Calculated properties

AgF3 (Im-3), O_F, 1/24 substitution by HISS → density of states within about 0.4 eV of the Fermi energy 0.172 states/eV per atom
(010)-oriented HgZn2SSe2 surface (Cm), 6.0 Å thick film by SCAN+rVV10 (remark: doubtful: it includes the strain energy of another functional's geometry) → specific surface energy 0.47 J/m2
(11-20)-oriented CoAl5 surface (P-3m1), 8.4 Å thick film by LDA → theoretical energy band gap 0.00 eV
PbSb2O6-type MnSb2O6, Bi_Sb, Bi doping level: 25% by r²SCAN+rVV10 (remark: doubtful) → theoretical widest band gap in the vicinity of the Fermi level 0.363 eV; vs observed: MnSb2O6 (P321): band gap = 1.78 eV (nanostructure, photoacoustic spectroscopy)
(100)-oriented Cu2SiS3 surface (Cmc21), 16.2 Å thick film by LDA → ionization potential (IP) 5.36 eV
(11-20)-oriented AuIn2Sn2Sb surface (R-3m), 8.1 Å thick film by HSEsol (remark: doubtful: it includes the strain energy of another functional's geometry) → specific surface energy 0.49 J/m2
Ga2SeS (P-3m1), freestanding sheet, thickness 1 layer by r²SCAN+D3(BJ) (remark: doubtful) → ionization potential (IP) 6.16 eV
YMnNiGe2 (I-4m2), (100) surface, 6.0 Å film by PBEsol+DMFT → maximum PM-phase persistent d-shell moment 3.589 μB, largest instantaneous d-electron local moment 3.715 μB
Mg4La2PtPd (Amm2) by PBEsol → lowest zone-centre optic mode frequency (negative when imaginary) 63.96 1/cm
(001)-oriented WRh3 surface (Pmmn), 14.2 Å thick film by vdW-DF-cx → WF 5.13 eV
InAl3PAs3 (Pmm2) by r²SCAN+rVV10 → theoretical widest band gap in the vicinity of the Fermi level 1.543 eV, theoretical highest occupied to lowest unoccupied eigenvalue gap 1.543 eV
NdRu2P2 (I4/mmm) by MS-B86bl (remark: not the ground state) → theoretical energy band gap 0.00 eV
Ga4NP3 (Pmm2), Ge_P (site 1 of 2), 1/12 substitution by r²SCAN → theoretical highest occupied to lowest unoccupied eigenvalue gap 0.000 eV
(100)-oriented Sr2ZrTiO6 surface (I4/m), 11.2 Å thick film by PBEsol → specific surface energy 1.10 J/m2
HfSn2Se6 (R-3), freestanding sheet, 2-layer-thick film by rVV10 → ionization potential (IP) 6.17 eV
Mg3In (P63/mmc), V_Mg^0, 24-atom supercell by r²SCAN → density of states within about 0.4 eV of the Fermi energy 0.375 states/eV per atom
SnPtSe4 (P-3m1), I substituting for Se (site 4 of 4), 1 in 24 by HSE06+D3(BJ) → density of states within about 0.4 eV of the Fermi energy 0.181 states/eV per atom
Pt2GeBi (Pbcm) by PET-MAD-S 1.6 (machine-learned potential) → mean atomic volume 20.0 Å³ per atom
Sn2AsTe (R3m), P_As, 1/7 substitution by PBEsol → substitution energy E_sub 0.09 eV
hexagonal GaS, Ta_Ga, 1/16 substitution by HSE06+D3(BJ) → theoretical highest occupied to lowest unoccupied eigenvalue gap 0.728 eV, cell spin magnetic moment 2 μB, largest local spin magnetic moment μ_spin 1.150 μB
BeTlSbCl6 (P3) by r²SCAN+rVV10 (remark: doubtful) → effective mass of electrons 1.40 m_e
Nb3Ru4Al (P4/mmm), (110) surface, 6.5 Å film by r²SCAN+SOC → theoretical energy band gap 0.00 eV
Hf5RuZn4 (P4/mmm), Nb_Hf (site 1 of 3), 1/20 substitution by HSE06 → theoretical highest occupied to lowest unoccupied eigenvalue gap 0.000 eV
Ba3In2O6 (I4/mmm) by r²SCAN → theoretical energy band gap 1.35 eV; vs observed: band gap = 2.8 eV (tetragonal, powder)